Computed values

MnGaSi [Pnma, No. 62]
functional: HSE
calculated least direct gap: 1.96 eV
calculated band gap with spin-orbit coupling: 1.77 eV

Na3CrF5 [Cm]
functional: r2SCANh
calculated least direct gap: 3.09 eV
density: 3.05 g/cm³

LiTh₃SbO₅ [P4/nmm, No. 129]
functional: HSE
calculated least direct gap: 1.03 eV

MoSiO₅ [P4/n, No. 85]
functional: HSE
calculated least direct gap: 4.01 eV

BaGa₂GeSiO₈ [C2/c, No. 15], spin-unpolarized
functional: r²SCAN
calculated least direct gap: 4.23 eV

CaBi₂SiO₆ [Cmc2₁, No. 36]
functional: r²SCAN
calculated least direct gap: 3.39 eV

Fe₂GaIrO₆ [R3, No. 146]
functional: r2SCAN+U
calculated least direct gap: 1.43 eV

CoBr₂ [I-42d, No. 122]
functional: HSE
calculated least direct gap: 4.07 eV
experimental value: CoBr2 (P-3m1): band gap 3.0 eV (film, 1 layer, scanning tunnelling spectroscopy)

CuFeSc₂O₆ [Pmmn, No. 59]
functional: r2SCAN+U
calculated least direct gap: 0.81 eV

LiBaInP₂ [Pmc2₁, No. 26]
functional: HSEsol
calculated least direct gap: 1.21 eV
calculated band gap with spin-orbit coupling: 1.19 eV
density: 4.61 g/cm³
energy above competing phases: 32 meV/atom

K₃Nd₂Sb₃ [C2/m, No. 12]
functional: HSE
remark: 4f levels left out
calculated least direct gap: 0.52 eV

CoPdZrO₆ [P312, No. 149]
functional: r²SCAN
calculated least direct gap: 0.45 eV

Sr₂GaRuO₆ [I4/m, No. 87]
functional: HSE
calculated least direct gap: 2.52 eV

K3MnGa2O6(OH)4 [P1]
functional: HSE
calculated least direct gap: 2.07 eV
calculated band gap with spin-orbit coupling: 1.97 eV

Ni₂Al₂O₅ [C2/m, No. 12]
functional: r2SCAN+U
calculated least direct gap: 2.76 eV

LiAl₃B₆O₁₂(OH)₄ [R3m, No. 160]
functional: HSE
calculated least direct gap: 8.83 eV

K2Pt3TiCl12 [P-1]
functional: HSE
calculated least direct gap: 2.77 eV
calculated band gap with spin-orbit coupling: 2.59 eV

K3Mn4Ta3O17 [P3m1]
functional: HSE
calculated least direct gap: 2.87 eV

AgGaTeI₂ [Cm, No. 8]
functional: HSE
calculated least direct gap: 2.50 eV
calculated band gap with spin-orbit coupling: 2.19 eV

BiSc₂Se₅ [C2/m, No. 12]
functional: r2SCAN+rVV10
calculated least direct gap: 1.12 eV

SrAlO₂F [P1, No. 1]
functional: r²SCAN
calculated least direct gap: 4.48 eV

Bi₂SbO₂S₂F [I4mm, No. 107]
functional: r2SCAN+rVV10
calculated least direct gap: 0.11 eV

SrCaSi₂F₁₂ [P-42m, No. 111]
functional: HSE
calculated least direct gap: 9.84 eV

SrW₂O₇ [P-1, No. 2]
functional: r²SCAN
calculated least direct gap: 4.20 eV